Simulation summary

* Cd₄S₃Se (space group Amm2, No. 38), uniaxial ε_[010] = +3%, ε⊥ = 0: r²SCAN theoretical smallest direct gap 1.106 eV
* MgZnO₂ (space group P3m1, No. 156): HSE06@PBE theoretical smallest direct gap 3.460 eV; vs expt.: MgZnO2 (alloy, P63mc): band gap 4.5 eV (film)
* YSc₃In₂N₆ (space group Cm, No. 8), uniaxial ε_[100] = -2.25%, ε⊥ = 0: WC theoretical smallest direct gap 0.931 eV
* Si₅Ge₃ (space group P4̄3m, No. 215), uniaxial strain ε = -1.5% along [110]: r2SCANh theoretical smallest direct gap 0.975 eV
* SiO₂ (silicon dioxide) (space group C2, No. 5): HSE06@PBE theoretical smallest direct gap 7.559 eV; vs expt.: SiO2 (P42/mnm): optical gap 8.75 eV (single crystal, 290 K, optical absorption threshold)
* cubic Rb₂KInF₆: PBEsol theoretical smallest direct gap 5.520 eV
* YScN₂ (space group C2/m, No. 12): revPBE theoretical smallest direct gap 0.749 eV
* Bi₂Al₂As₃I₃, two-dimensional crystal, with the lattice vectors of Bi₂Al₂As₃Br₃: optB86b-vdW theoretical smallest direct gap 0.914 eV
* ScInN₂ (space group P4/mmm, No. 123), uniaxial strain ε = +0.75% along [001]: GW (G0W0 from LDA) theoretical smallest direct gap 1.713 eV
* In5GaAlN7 (space group R3m), +1.2% biaxial strain in the (0001) plane: BLYP (remark: doubtful: the gap is so narrow that the bands may be crossed or inverted) theoretical smallest direct gap 0.072 eV
* Ga₂AlB₃P₆ (space group Amm2, No. 38): r2SCAN+D3(BJ) theoretical smallest direct gap 1.163 eV
* SnZrGe₂O₈ (space group Pmm2, No. 25): PBE theoretical smallest direct gap 0.859 eV
* 2H-tin(IV) sulfide (space group P3̄m1, No. 164), (0001) in-plane biaxial strain of -0.5%: LDA (VWN) theoretical smallest direct gap 1.551 eV; vs expt.: unstrained SnS2 (CdI2 type, P-3m1): smallest direct gap 2.88 eV (single crystal, forbidden direct transitions, optical absorption)
* hexagonal boron nitride, (0001) in-plane biaxial strain of +2.4%: vdW-DF-cx theoretical smallest direct gap 2.949 eV; vs expt.: BN (hexagonal (layered), P63/mmc): smallest direct gap 6.42 eV (film, 300 K, photocurrent excitation spectroscopy)
* α-Si3N4 (space group P31c), -3.6% biaxial strain in the (0001) plane: HSE06@PBE theoretical smallest direct gap 6.790 eV; vs expt.: unstrained Si3N4 (P31c): optical gap 5.6 eV (powder, diffuse reflectance edge)
* ScCu₂InO₄ (space group P3̄m1, No. 164): HSE06 theoretical smallest direct gap 3.092 eV
* SrHgPBr (space group Pmm2, No. 25), uniaxial strain ε = +1% along [010]: HSE06@PBE theoretical smallest direct gap 1.496 eV
* LaYAl2O6 (space group I-42m), -1.2% uniaxial strain along [110]: AM05 theoretical smallest direct gap 3.586 eV
* Sb₂Se₂Te, two-dimensional crystal: revPBE+SOC theoretical smallest direct gap 0.784 eV
* Ge3SiO8 (space group C2/m): HSE06@PBE theoretical smallest direct gap 4.290 eV
* Na₂CsScF₆ (space group I4/m, No. 87): PBE0 theoretical smallest direct gap 7.897 eV
* GeSi3O8 (space group P2/m), -3.6% uniaxial strain along [100], other dimensions held: PBE0 theoretical smallest direct gap 6.696 eV
* ScInGaN₃ (space group Imm2, No. 44), (001) in-plane biaxial strain of -1.2%: B3LYP theoretical smallest direct gap 2.983 eV
* Al₈Se₅S₃ (space group P3m1, No. 156): HSE06@PBE theoretical smallest direct gap 3.104 eV